hexagonal La₂O₃, -4.5% biaxial strain in (112̄0), no Poisson relaxation by DFT (r2SCAN) -> electron effective mass 1.24 m_e
β′-NbRu by DFT (PBEsol) (remark: without LO-TO splitting) -> highest Γ-point phonon frequency 154 cm^-1
rock-salt BaSe in Fm3̄m, #225, under 0.5 GPa pressure by DFT (PBE) -> mean atomic volume 36.6 Å3/atom; vs observed: BaSe (Fm-3m) at ambient pressure: volume = 35.94 Å³/atom (diffraction)
Pt₂Mo₂SeTe₇ in Pm, #6 by DFT (PBEsol) (remark: doubtful: it includes the strain energy of another functional's geometry) -> formation enthalpy -0.26 eV per atom
BAlN₂ in P4/mmm, #123 by DFT (PBE) (remark: doubtful) -> density of states N(E) averaged over approximately EF ± 0.2 eV 0.064 states/eV per atom
TiWTe₈ in P422, #89, biaxially strained by -1.2% in the (001) plane by DFT (PBEsol) -> strain-induced change in total energy 3.171 meV per atom, average of the two in-plane principal stresses (tension taken as positive) -1.503 GPa
NbMoS₄ in P6̄m2, #187, +4.5% biaxial strain in (0001), no Poisson relaxation by r2SCAN+SOC -> density of states N(E) averaged over approximately EF ± 0.2 eV 0.483 states/eV per atom
high quartz (SiO₂) by DFT (LDA) -> computed smallest direct gap 5.656 eV; vs observed: SiO2 (P42/mnm): optical gap = 8.75 eV (single crystal, 290 K, optical absorption threshold)
HgGeS2, sheet, on the lattice of HgGeSe2 by DFT (PBEsol) -> average nearest-neighbor distance 2.504 Å, thickness d from the bottommost to the topmost atom 4.302 Å, S-site bond length averaged over the 3 nearest neighbours 2.504 Å
H₂TaBiS₆ in R3, #146 by PBE+D3(BJ) -> density of states N(E) averaged over approximately EF ± 0.2 eV 0.592 states/eV per atom
Ca₃BiPO₈ in R3m, #160 by DFT (LDA) -> computed smallest direct gap 1.529 eV
TiWZrC2 in R3m by PET-OMat-S (machine-learned potential) -> min. optical phonon freq. at Γ (imag. as negative) 120.5 cm^-1
WSSe, sheet, +2% biaxial strain in its plane by GFN1-xTB (tight binding) -> min. optical phonon freq. at Γ (imag. as negative) 207.7 cm^-1
SrRu₂GeO₆ in P4/mmm, #123, under 2 GPa pressure by DFT (r2SCAN) -> computed E_gap 0.00 eV
Cs₄PtPdF₁₂ in R3̄m, #166 by PET-MAD-S 1.6 (machine-learned potential) -> elastic tensor component C44 12.79 GPa
HfTi2NbN4 in P4mm by PET-MAD-S 1.6 (machine-learned potential) -> mean atomic volume 10.5 Å3/atom
SrAl₂TiO₆ in R32, #155 by DFT (PBEsol) -> hole effective mass (harmonic mean over directions) 1.323 m_e
TeSMo2O12 in I4mm by DFT (PBEsol) (remark: doubtful) -> hole effective mass (harmonic mean over directions) 1.997 m_e
full-Heusler NbFe₂Al in Fm3̄m, #225, biaxially strained by -1.5% in the (001) plane by DFT (PBE) -> mass per unit volume 7.612 g/cm³, average nearest-neighbor distance 2.541 Å, minimum distance from Al to its nearest neighbors 2.541 Å, first-shell Al bond distance (max.) 2.541 Å, out-of-plane strain normal to (001) 1.038 %
Zn2SSe in P-4m2, +3% biaxial strain in the (001) plane by LDA (VWN) -> computed smallest direct gap 1.055 eV
AlSc₃O₆ in Cm, #8 by DFT (PBE) -> computed smallest direct gap 3.765 eV
TiZr2N3 in P-3m1, on the lattice of HfZr2N3 by DFT (PBEsol) -> density of states N(E) averaged over approximately EF ± 0.2 eV 0.389 states/eV per atom
SrPbZr₂O₆ in Pmm2, #25, -2.4% strain applied along the [010] axis by DFT (PBE) -> unit-cell parameter a 4.164 Å, lattice parameter b 8.148 Å, cell length c 4.344 Å, mass per unit volume 6.459 g/cm³, average nearest-neighbor distance 2.147 Å, minimum distance from Pb to its nearest neighbors 2.515 Å
HfZrGe2 in P4/mmm by DFT (PBE) -> mass per unit volume 8.485 g/cm³, average nearest-neighbor distance 2.728 Å, unit-cell parameter a 3.858 Å, cell length c 5.455 Å, Ge-site bond length averaged over the 6 nearest neighbours 2.728 Å